DFT results

| compound | space group | case | method | remark | V/N [Å³ per atom] | lab value |
|---|---|---|---|---|---|---|
| C2CrMoTaV | Pm | 2:2 superlattice | PBEsol | - | 11.5 | - |
| magnesium selenide (MgSe) | P42/mnm | - | MACE-MPA-0+D3(BJ) (machine-learned potential) | - | 27.1 | - |
| Al2AsP | P-6m2 | 3:3 superlattice | PET-MAD-S 1.6 (machine-learned potential) | - | 17.1 | - |
| ScAlN2 | Pmc21 | - | r2SCAN | doubtful: it relaxed to a cell whose proportions differ from the given one's by over 8% | 12.2 | - |
| ZrSn | Cmcm | - | SG4 | - | 22.4 | - |
| Ga | Cmcm | - | SOGGA | - | 17.6 | volume 18.68 Å³/atom (257 K, diffraction) |
| NbSeS | P3m1 | 3 + 3 superlattice | vdW-DF3-opt1 | - | 20.2 | - |
| CV2 | P-3m1 | - | PET-MAD-S 1.6 (machine-learned potential) | - | 10.7 | CV2 (Pbcn): volume 10.99 Å³/atom (diffraction) |